SevenNet-l3i5+D3(BJ) (machine-learned potential) gives rhombohedral ScAlO3 (space group No. 155) a lowest optical phonon at the zone centre (negative if imaginary) of 201.6 cm⁻¹.

MACE-MPA-0+D3(BJ) (machine-learned potential) predicts that beta-Zn2V2O7 (space group No. 12) (-2.4% uniaxial strain along [100]) has an energy relative to the unstrained cell of 1.288 meV/atom and a uniaxial stress, positive in tension of -1.514 GPa.

PET-OMat-S (machine-learned potential) gives TiAl (space group P-6m2) (+0.8% biaxial strain in the (11-20) plane) (remark: without LO-TO splitting) a highest zone-center phonon frequency of 317 cm-1.

PET-OMat-S (machine-learned potential) predicts that cubic Zr3Ag (space group No. 221) (remark: without LO-TO splitting) has a highest zone-center phonon frequency of 185 cm-1.

DFT-PBE predicts that rock-salt ZnO (space group No. 225) (-0.5% biaxial strain in the (001) plane) has a volume of 10 Å³/atom. In the lab, unstrained ZnO (P63mc) shows a volume of 11.90 Å³/atom (293 K, diffraction).

DFT-PBEsol gives tetragonal Sn2TeS (space group No. 123) (on the lattice of Pb2TeS) (remark: without LO-TO splitting) a highest zone-center phonon frequency of 85 cm-1.

DFT-PBEsol gives HfZrCr2N4 (space group Pmm2) a net magnetic moment of 0.4 μB/atom.

DFT-HSE06 predicts that an isolated sheet of GeSb2Te4 has a calculated smallest direct gap of 0.739 eV.

MACE-MPA-0 (machine-learned potential) gives TlInS2-III (space group No. 194) (+2% biaxial strain in the (11-20) plane, other dimensions held) an energy relative to the unstrained cell of 5.790 meV/atom and a mean in-plane stress, positive in tension of 1.777 GPa.

DFT-PBE gives nickeline (NiAs) (space group No. 194) a lowest optical phonon at the zone centre (negative if imaginary) of 122.6 cm⁻¹.

TPSS predicts that ZrRu6Si6 (space group P6/mmm) has a density of states within about 0.4 eV of the Fermi level of 0.839 states/eV per atom, a spin polarisation near the Fermi level of -2.47 % and a largest spin moment on one atom of 0.207 μB.

HSE06@PBE gives a sheet of HfSSe (+1.6% biaxial strain in its plane) (remark: doubtful) an ionization energy of 6.4 eV.

DFT-PBEsol gives orthorhombic CdHg2Te3 (space group No. 44) (+1.2% biaxial strain in the (001) plane) a longest distance from Cd to its first shell of neighbours of 2.822 Å and a strain normal to the (001) plane of -1.695 %.

DFT-PBE gives monoclinic HfO2 (space group P21/c) (remark: doubtful: it includes the strain energy of another functional's geometry) a formation energy of -3.4 eV/atom. Measurements on it find a formation enthalpy of -1145 kJ/mol (298 K, Barin thermochemical tables).

PET-OMat-S (machine-learned potential) gives rhombohedral PbCdSeTe (space group No. 160) a lowest optical phonon at the zone centre (negative if imaginary) of 43.76 cm⁻¹.

DFT-PBE predicts that orthorhombic Cs2MnSnTe4 (space group No. 70) has a hole mass (harmonic mean over directions) of 0.390 m_e and a largest spin moment on one atom of 4.186 μB.